Computed values

Mg2PdNi (P4/mmm) by HSE -> computed bandgap 0.00 eV
cubic SnZnF6 (Fm-3m) by MS1 -> E_f -2.38 eV/atom
orthorhombic SiO2 (C222_1) by GGA-PBEsol -> volume 15.3 A^3/atom [experiment: volume = 15.08 Å³/atom (diffraction)]
cubic SnInY6C2 (Fm-3m) by r²SCAN+SOC -> N(E) within ~0.2 eV of EF 0.295 states/eV per atom
monoclinic VZr5 (C2/m) by HSE (remark: without LO-TO splitting) -> ω_max(Γ) 222 cm⁻¹
trigonal Nb3Ta3CN2 (P3m1) by GGA-PBEsol -> N(E) within ~0.2 eV of EF 0.399 states/eV per atom, shear modulus (VRH average) 131.9 GPa, isotropic Young's modulus in the Voigt–Reuss–Hill (VRH) scheme 339.2 GPa, elastic stiffness c11 457.5 GPa, elastic stiffness c12 138.4 GPa, elastic stiffness c13 181.5 GPa
rhombohedral Al2Ga3PAs4 (R3m), uniaxial strain ε = -2.4% along [11-20] by GGA-PBEsol (remark: without LO-TO splitting) -> ω_max(Γ) 381 cm⁻¹
monoclinic SnIn2Br2I2 (C2/m) by GGA-PBEsol (remark: doubtful) -> ⟨ε∞⟩ 8.147, directionally averaged long-wavelength refractive index 2.854
orthorhombic GaInB2N4 (Amm2) by GGA-PBEsol -> computed bandgap 1.81 eV
rhombohedral In2YRbBr6 (R3) by SevenNet-0 (machine-learned potential) -> lowest q = 0 optical phonon frequency ν_opt (minus sign if imaginary) 26.24 cm⁻¹
half-Heusler RuHfSb by DFT-LDA -> volume 19.9 A^3/atom
orthorhombic Ti2NbZrN4 (Pmm2), using the ZrNbW2N4 cell parameters by GGA-PBEsol -> dimensionless electron–phonon coupling λel-ph 0.618, mean free path le of conduction electrons at room temperature 3.313 nm